Computed values

Bi2OTe2 (P4/nmm)
functional: rev-vdW-DF2
volume: 28.4 Å³ per atom

TaSnS2Se2 (P3m1)
functional: PBE+D3(BJ)
volume: 21.5 Å³ per atom

α-TiO (C2/m)
functional: MACE-MPA-0 (machine-learned potential)
volume: 10.8 Å³ per atom
experiment: volume = 10.80 Å³/atom (diffraction)

Ga2AlN3 (P63mc)
functional: DFT-PBEsol
volume: 11.1 Å³ per atom

ZnSiO3 (Ibam), started as Ibam
functional: DFT (LDA)
volume: 13.6 Å³ per atom
experiment: ZnSiO3 (C2/c): volume = 11.05 Å³/atom (diffraction)

MgSn2TeO6 (Fm-3m)
functional: DFT-PBEsol
volume: 12.4 Å³ per atom

HfTiN (Cmmm), -1.5% (001) biaxial strain
functional: PET-MAD-S 1.6 (machine-learned potential)
volume: 13.5 Å³ per atom

ScLaO3 (R32)
functional: DFT-PBEsol
volume: 14.1 Å³ per atom
experiment: ScLaO3 (Pnma): volume = 13.31 Å³/atom (diffraction)

InGa5P3As3 (Cm)
functional: DFT-PBEsol
volume: 22.2 Å³ per atom

β-WP2, uniaxial [100] strain of -1.2%
functional: PET-OMAD-S (machine-learned potential)
volume: 14.4 Å³ per atom
experiment: unstrained WP2 (Cmc21): volume = 14.64 Å³/atom (diffraction)

ordered Hf0.25Ti0.75O2 (Immm), +0.75% (001) biaxial strain
functional: DFT-PBEsol
volume: 11.0 Å³ per atom

Pd (Fm-3m), -2% biaxial strain in the (001) plane
functional: MEAM (force field)
volume: 14.5 Å³ per atom
experiment: unstrained Pd (Fm-3m): volume = 14.75 Å³/atom (diffraction)